SrMnZrN3 (P2_1/m, #11) / r2SCAN shifted to the HSE06 gap / real part of the refractive index at 589 nm with the electric field 27° off the a axis: 2.56 / refractive index at 589 nm at 41° to the c axis: 3.86 / refractive index at 589 nm for light polarized along b: 4.25
CsRbGeSe3 (C2/m, #12) / r2SCAN+rVV10 shifted to the HSE06 gap / refractive index at 589 nm for light polarized along b: 2.09 / real part of the refractive index at 589 nm with the electric field 10° off the a axis: 2.22 / refractive index at 589 nm for light polarized nearly perpendicular to the ab plane: 2.25
Mn3SnBr8 (R-3m, #166) / r2SCAN+U+rVV10 shifted to the HSE06 gap / index of refraction at 589 nm for light polarized perpendicular to the c-axis: 2.16 / refractive index n in the crystallographic c direction at λ = 589 nm: 2.07
Cs8As2Se (Immm) / r2SCAN+rVV10 shifted to the HSE06 gap / index of refraction along a at a wavelength of 589 nm: 2.80 / refractive index at 589 nm for light polarized along b: 2.62 / refractive index n in the crystallographic c direction at λ = 589 nm: 3.38
C20H18OS (P2_1, #4) / r2SCAN+rVV10 shifted to the HSE06 gap / refractive index at 589 nm for light polarized along b: 1.80 / real part of the refractive index at 589 nm with the electric field 52° off the a axis: 1.89 / refractive index at 589 nm at 26° to the c axis: 2.04
La3Ti4O12 (Pnma) / r2SCAN+U shifted to the HSE06 gap / index of refraction along a at a wavelength of 589 nm: 2.10 / refractive index at 589 nm for light polarized along b: 1.88 / refractive index n in the crystallographic c direction at λ = 589 nm: 2.13
Ga3Al2P3S3 (Pmm2, #25) / r2SCAN shifted to the HSE06 gap / index of refraction along a at a wavelength of 589 nm: 2.73 / refractive index at 589 nm for light polarized along b: 2.70 / refractive index n in the crystallographic c direction at λ = 589 nm: 2.73
Cr3(PO4)2 (P-1, #2) / r2SCAN+U shifted to the HSE06 gap / refractive index at 589 nm at 43° to the c axis: 1.73 / principal refractive index at 589 nm (18° from b): 1.76 / real part of the refractive index at 589 nm with the electric field 36° off the a axis: 1.78
TmMgInBr6 (P-31c, #163) / r2SCAN+rVV10 shifted to the HSE06 gap / index of refraction at 589 nm for light polarized perpendicular to the c-axis: 2.01 / refractive index n in the crystallographic c direction at λ = 589 nm: 2.02
CsCuZrSe3 (Cmcm) / r2SCAN+rVV10 shifted to the HSE06 gap / index of refraction along a at a wavelength of 589 nm: 3.66 / refractive index at 589 nm for light polarized along b: 2.67 / refractive index n in the crystallographic c direction at λ = 589 nm: 3.65
BaZnSe2 (Pnma, #62) / r2SCAN+rVV10 shifted to the HSE06 gap / index of refraction along a at a wavelength of 589 nm: 2.46 / refractive index at 589 nm for light polarized along b: 2.50 / refractive index n in the crystallographic c direction at λ = 589 nm: 2.44
RbTl2CaCl5 (Immm, #71) / r2SCAN shifted to the HSE06 gap with spin–orbit coupling / index of refraction along a at a wavelength of 589 nm: 1.83 / refractive index at 589 nm for light polarized along b: 1.82 / refractive index n in the crystallographic c direction at λ = 589 nm: 1.89
TlNiRhCl6 (P312, #149) / r2SCAN+U+rVV10 shifted to the HSE06 gap / index of refraction at 589 nm for light polarized perpendicular to the c-axis: 2.10 / refractive index n in the crystallographic c direction at λ = 589 nm: 2.12
KTcBr5 (P-1, #2) / r2SCAN+rVV10 shifted to the HSE06 gap / principal refractive index at 589 nm (44° from b): 2.66 / real part of the refractive index at 589 nm with the electric field 39° off the a axis: 2.71 / refractive index at 589 nm at 51° to the c axis: 2.93
NaMnO4 (P2_1/c, #14) / r2SCAN shifted to the HSE06 gap / refractive index at 589 nm at 11° to the c axis: 2.28 / refractive index at 589 nm for light polarized along b: 2.31 / real part of the refractive index at 589 nm with the electric field 48° off the a axis: 2.33
K2PbSnBr6 (R3) / r2SCAN+rVV10 shifted to the HSE06 gap / index of refraction at 589 nm for light polarized perpendicular to the c-axis: 2.24 / refractive index n in the crystallographic c direction at λ = 589 nm: 2.21
LiBaPrO3 (P2_1/m, #11) / r2SCAN shifted to the HSE06 gap / real part of the refractive index at 589 nm with the electric field 37° off the a axis: 1.92 / refractive index at 589 nm at 49° to the c axis: 1.96 / refractive index at 589 nm for light polarized along b: 1.96
ReGaSi (P4/nmm, #129) / r2SCAN shifted to the HSE06 gap / index of refraction at 589 nm for light polarized perpendicular to the c-axis: 4.44 / refractive index n in the crystallographic c direction at λ = 589 nm: 5.90
CsWO2F3 (Imma, #74) / r2SCAN shifted to the HSE06 gap / index of refraction along a at a wavelength of 589 nm: 1.77 / refractive index at 589 nm for light polarized along b: 1.57 / refractive index n in the crystallographic c direction at λ = 589 nm: 1.66
Rb2Zn2Se2S (C2/m, #12) / r2SCAN+rVV10 shifted to the HSE06 gap / refractive index at 589 nm for light polarized nearly perpendicular to the ab plane: 2.21 / real part of the refractive index at 589 nm with the electric field 4° off the a axis: 2.30 / refractive index at 589 nm for light polarized along b: 2.32
Ba2In2O5 (C2/m) / r2SCAN shifted to the HSE06 gap / refractive index at 589 nm at 36° to the c axis: 1.97 / refractive index at 589 nm for light polarized along b: 2.01 / real part of the refractive index at 589 nm with the electric field 17° off the a axis: 2.06
Li2TcF7 (C2/c, #15) / r2SCAN shifted to the HSE06 gap / real part of the refractive index at 589 nm with the electric field 3° off the a axis: 1.57 / refractive index at 589 nm for light polarized along b: 1.61 / refractive index at 589 nm for light polarized nearly perpendicular to the ab plane: 1.64
ZnCoPuO6 (P-31c, #163) / r2SCAN+U shifted to the HSE06 gap / index of refraction at 589 nm for light polarized perpendicular to the c-axis: 2.94 / refractive index n in the crystallographic c direction at λ = 589 nm: 2.62
C4H8GeO8 (P21/c) / r2SCAN+rVV10 shifted to the HSE06 gap / real part of the refractive index at 589 nm with the electric field 33° off the a axis: 1.57 / refractive index at 589 nm for light polarized along b: 1.64 / refractive index at 589 nm at 47° to the c axis: 1.65
Cs2NiAs2 (Cmcm, #63) / r2SCAN+rVV10 shifted to the HSE06 gap / index of refraction along a at a wavelength of 589 nm: 3.17 / refractive index at 589 nm for light polarized along b: 3.37 / refractive index n in the crystallographic c direction at λ = 589 nm: 4.44
Tl2Y2TiS6 (C2/m, #12) / r2SCAN+rVV10 shifted to the HSE06 gap / refractive index along a* (λ = 589 nm): 3.00 / refractive index at 589 nm for light polarized along b: 3.25 / refractive index n in the crystallographic c direction at λ = 589 nm: 3.46
Sr2TiO4 (P2_1/c, #14) / r2SCAN shifted to the HSE06 gap / refractive index at 589 nm at 4° to the c axis: 1.87 / RI at 589 nm (almost normal to the bc plane): 1.90 / refractive index at 589 nm for light polarized along b: 1.92
GaS (P-6m2, #187) / r2SCAN+rVV10 shifted to the HSE06 gap / index of refraction at 589 nm for light polarized perpendicular to the c-axis: 2.64 / refractive index n in the crystallographic c direction at λ = 589 nm: 2.62; vs experimental value: GaS (P63/mmc): refractive index 2.715 (at 633 nm); GaS (beta, hexagonal layered, P63/mmc): refractive index 2.65 (single crystal, at 1000 nm, in the basal plane, 300 K, optical transmission and reflection)
RbNa2BiF6 (R3) / r2SCAN shifted to the HSE06 gap with spin–orbit coupling / index of refraction at 589 nm for light polarized perpendicular to the c-axis: 1.57 / refractive index n in the crystallographic c direction at λ = 589 nm: 1.54
GeSbS (Pnna, #52) / r2SCAN+rVV10 shifted to the HSE06 gap / index of refraction along a at a wavelength of 589 nm: 3.84 / refractive index at 589 nm for light polarized along b: 3.87 / refractive index n in the crystallographic c direction at λ = 589 nm: 3.73
Rb3LiCo2Br8 (P-3m1, #164) / r2SCAN+U+rVV10 shifted to the HSE06 gap / index of refraction at 589 nm for light polarized perpendicular to the c-axis: 1.75 / refractive index n in the crystallographic c direction at λ = 589 nm: 1.78
CsCuCdO2 (P2/c, #13) / r2SCAN shifted to the HSE06 gap / RI at 589 nm (almost normal to the bc plane): 2.01 / refractive index at 589 nm for light polarized along b: 2.07 / refractive index at 589 nm at 6° to the c axis: 2.19